## Al<sub>14</sub>GaGe in Amm2, no. 38
r²SCAN results
interband ε2 (3 eV): 5.9
interband ε2 (5 eV): 1.2

## Al<sub>4</sub>BaO<sub>7</sub> in Pnma, no. 62
r²SCAN results
electron density of states mass: 0.42 m_e
effective density of conduction states at 300 K: 6.9e+18 per cm³
distance to the next conduction band: 1.07 eV
hole mass: 9.0 m_e
hole density of states mass: 12 m_e
effective density of valence states at 300 K: 1.1e+21 per cm³

## La<sub>6</sub>P<sub>2</sub>NTe<sub>3</sub> in C2/m, no. 12
r2SCAN+rVV10 results
mean interband ε2 from 800 to 2500 nm: 7.6

## YbFr<sub>2</sub>I<sub>4</sub> in I4/mmm, no. 139
r2SCAN+rVV10 shifted to the HSE06 gap results
refractive index at 589 nm (across c): 1.82
refractive index at 589 nm (along c): 1.79

## AlZnCu<sub>2</sub> in P4/mmm, no. 123
r²SCAN results
plasma frequency: 8.10 eV
rms Fermi velocity: 12.7 ×10⁵ m/s
resistivity times mean free path: 9.92 ×10⁻¹⁶ Ω m²
lowest plasma frequency: 8.04 eV
highest plasma frequency: 8.23 eV
resistivity times mean free path along best axis: 9.91 ×10⁻¹⁶ Ω m²

## C<sub>30</sub>H<sub>44</sub>N<sub>2</sub>O<sub>4</sub> in P-1, no. 2
r2SCAN+rVV10 results
formation energy: -0.16 eV/atom

## Ti<sub>5</sub>Pb<sub>5</sub>O<sub>14</sub> in P1, no. 1
r2SCAN with spin–orbit coupling results
valence spin splitting: 18 meV
conduction spin splitting: 2 meV

## Pd<sub>3</sub>FeKO<sub>8</sub> in Cm, no. 8
r²SCAN results
volume: 11.7 Å³/atom

## YFeIr in Imma
HSE results
calculated band gap: 0.00 eV

## iron distannide in C2/m, no. 12
r²SCAN results
site moments (Fe): 2.52 μB
experiment: FeSn2 (I4/mcm): ordered moment = 1.7 μB (for Fe, at 5 K)

## Ni<sub>15</sub>VSb<sub>4</sub> in P4/mmm, no. 123
r²SCAN results
electrons per atom (filled shells, Sb 5p): 3.6
band centre from the Fermi level (filled shells, Sb 5p): -5.47 eV

## Hf<sub>3</sub>In<sub>2</sub>S<sub>6</sub> in C2/m, no. 12
r²SCAN results
volume: 25.3 Å³/atom